| compound | space group | case | method | remark | result | observed |
|---|---|---|---|---|---|---|
| cubic RbVN2 | Fd-3m, cubic | Nb_V, with 6.25% niobium | hybrid DFT (HSE06) | - | calculated width of the largest electronic gap close to EF 1.350 eV; calculated occupied-unoccupied gap 1.350 eV | - |
| monoclinic Rb2IrO2F4 | C2/m, monoclinic | S_O, on 1 of 8 sublattice sites | r²SCAN0 | doubtful | calculated width of the largest electronic gap close to EF 2.961 eV | - |
| monoclinic Mg3VO4 | P2/c, monoclinic | - | evGW0@r²SCAN | - | calculated width of the largest electronic gap close to EF 3.429 eV; calculated occupied-unoccupied gap 3.429 eV | - |
| monoclinic SrNb2O6 (strontium metaniobate) | C2/m, monoclinic | - | hybrid DFT (HSE06) | - | calculated width of the largest electronic gap close to EF 5.200 eV; calculated occupied-unoccupied gap 5.200 eV | SrNb2O6 (P21/c): band gap = 4.18 eV (powder, UV-vis diffuse reflectance absorption edge) |
| pyrite-type SiN2 | - | Cd_Si, with 6.25% cadmium | DFT (PBEsol) | - | calculated width of the largest electronic gap close to EF 3.850 eV; calculated occupied-unoccupied gap 0.000 eV | - |
| chalcopyrite cadmium germanium phosphide | - | - | hybrid DFT (HSE06) | - | calculated width of the largest electronic gap close to EF 1.762 eV; calculated occupied-unoccupied gap 1.762 eV | band gap = 1.8 eV (0 K) |
| rhombohedral MgCN2 (magnesium cyanamide) | R-3m, rhombohedral | Cd_Mg, on 1 of 8 sublattice sites | DD-r²SCANH | - | calculated width of the largest electronic gap close to EF 5.949 eV; calculated occupied-unoccupied gap 5.949 eV | - |
| monoclinic Zn6Se5Te | Cm, monoclinic | Te_Se× (site 4 of 5), 36-atom simulation cell | LMBJ | - | calculated width of the largest electronic gap close to EF 2.442 eV; calculated occupied-unoccupied gap 2.442 eV | - |
| Na2AgSbBr6 | R3 | - | r²SCAN50 | - | calculated width of the largest electronic gap close to EF 5.083 eV; calculated occupied-unoccupied gap 5.083 eV | - |
| monoclinic Mg2Pb5S5Se2 | Cm, monoclinic | Se_Pb× (site 5 of 5), 42-atom simulation cell | hybrid DFT (HSE06) | - | calculated width of the largest electronic gap close to EF 0.801 eV; calculated occupied-unoccupied gap 0.801 eV | - |
| monoclinic MgMn2Cl6 | C2/m, monoclinic | V_Cl× (next to 1 Mg and 2 Mn), 36-atom simulation cell | r²SCANh | not the ground state | calculated width of the largest electronic gap close to EF 3.629 eV; calculated occupied-unoccupied gap 0.196 eV; total spin magnetic moment of the cell 39 μ_B; largest atomic spin magnetic moment 4.560 μ_B | - |
| InSbSe3 | - | Ti_In in a sheet, on 1 of 4 sublattice sites | DFT (r2SCAN) | - | calculated width of the largest electronic gap close to EF 0.214 eV | - |
| monoclinic Na2HOBr | P21/m, monoclinic | - | TM | - | calculated width of the largest electronic gap close to EF 3.653 eV; calculated occupied-unoccupied gap 3.653 eV | - |
| tetragonal Bi2O2Te (bismuth oxytelluride) | I4/mmm, tetragonal | Ge_Te, on 1 of 5 sublattice sites | sX-LDA | - | calculated width of the largest electronic gap close to EF 0.226 eV; calculated occupied-unoccupied gap 0.226 eV | - |
| monoclinic Al8PAs5Sb2 | Cm, monoclinic | V_Al× (site 4 of 8), 32-atom simulation cell | hybrid DFT (HSE06) | - | calculated width of the largest electronic gap close to EF 0.767 eV; calculated occupied-unoccupied gap 0.000 eV | - |
| triclinic ZnInGaSe3Te | P1, triclinic | - | GW (G₀W₀@r²SCAN) | - | calculated width of the largest electronic gap close to EF 2.048 eV; calculated occupied-unoccupied gap 2.048 eV | - |
| monoclinic PbCd3Se2Te2 | Pm, monoclinic | V_Te× (next to 4 Cd), 32-atom simulation cell | hybrid DFT (HSE06) | - | calculated width of the largest electronic gap close to EF 1.387 eV; calculated occupied-unoccupied gap 1.387 eV | - |
| tetragonal Ba2ScAgO4 | P4/mmm, tetragonal | Cd_Sc, on 1 of 4 sublattice sites | DFT (PBEsol) | - | calculated width of the largest electronic gap close to EF 1.596 eV; calculated occupied-unoccupied gap 0.000 eV | - |
| orthorhombic Mg2BiVO6 | Cmcm, orthorhombic | Se_O (4-fold site), on 1 of 24 sublattice sites | DSH | - | calculated width of the largest electronic gap close to EF 4.875 eV; calculated occupied-unoccupied gap 4.875 eV | - |
| rhombohedral Be2Zn5S4Se3 | R3m, rhombohedral | Sb_Se (site 1 of 3), on 1 of 9 sublattice sites | hybrid DFT (HSE06) | - | calculated width of the largest electronic gap close to EF 1.717 eV; calculated occupied-unoccupied gap 0.000 eV | - |
| tetragonal MgZn3S4 | I-42m, tetragonal | Au_Mg, on 1 of 4 sublattice sites | r²SCAN0 | - | calculated width of the largest electronic gap close to EF 2.532 eV; calculated occupied-unoccupied gap 0.000 eV; largest atomic spin magnetic moment 0.250 μ_B | Zn0.75Mg0.25S (alloy, P63mc): band gap = 3.95 eV (film, 300 K, optical transmission) |
| cotunnite-type calcium fluoride | - | Ba_Ca, with 6.25% barium | evGW0@r²SCAN | - | calculated width of the largest electronic gap close to EF 11.42 eV; calculated occupied-unoccupied gap 11.42 eV | undoped CaF2 (Fm-3m): band gap = 12.1 eV |
| willemite-II silicon nitride | - | H_i×, 28-atom simulation cell | DFT (LDA) | - | calculated width of the largest electronic gap close to EF 3.817 eV; calculated occupied-unoccupied gap 0.000 eV | undoped Si3N4 (amorphous): band gap = 5.0 eV (approximate value) |
| monoclinic MgSnP2O8 | C2/m, monoclinic | - | GW (G₀W₀@PBEsol) | - | calculated width of the largest electronic gap close to EF 5.682 eV; calculated occupied-unoccupied gap 5.682 eV | - |
| orthorhombic Zr2TiGeO8 | Imm2, orthorhombic | - | HLE17 | - | calculated width of the largest electronic gap close to EF 2.376 eV; calculated occupied-unoccupied gap 2.376 eV | - |
| monoclinic Na2CrF4 | P21/c, monoclinic | Br_F (3-fold site), on 1 of 16 sublattice sites | r²SCAN+rVV10 | - | calculated width of the largest electronic gap close to EF 1.385 eV; calculated occupied-unoccupied gap 1.385 eV | - |
| triclinic Cd2ZnTe3 | P1, triclinic | Al_Zn (site 2 of 2), on 1 of 4 sublattice sites | hybrid DFT (HSE06) | - | calculated width of the largest electronic gap close to EF 1.299 eV; calculated occupied-unoccupied gap 0.000 eV | - |
| monoclinic Mo4S3Se2Te3 | Pm, monoclinic | V_Mo× (next to 4 S and 2 Te), 24-atom simulation cell | GW (G₀W₀@r²SCAN) | - | calculated width of the largest electronic gap close to EF 0.415 eV; calculated occupied-unoccupied gap 0.415 eV | - |
| rhombohedral Mg3ZnO4 | R3m, rhombohedral | - | DFT (PBEsol) | - | calculated width of the largest electronic gap close to EF 2.435 eV; calculated occupied-unoccupied gap 2.435 eV | - |
| ZrTi2O6 | C2 | neutral O vacancy (site 3 of 3), 36-atom cell | hybrid DFT (HSE06) | - | calculated width of the largest electronic gap close to EF 3.269 eV; calculated occupied-unoccupied gap 2.142 eV | - |
| monoclinic Cd8Se5Te3 | Pm, monoclinic | Sb_Se (site 1 of 5), on 1 of 10 sublattice sites | hybrid DFT (HSE06) | - | calculated width of the largest electronic gap close to EF 0.833 eV; calculated occupied-unoccupied gap 0.000 eV | - |
| tetragonal AgAlSiS4 | I-4, tetragonal | - | hybrid DFT (HSE06) | - | calculated width of the largest electronic gap close to EF 4.079 eV; calculated occupied-unoccupied gap 4.079 eV | - |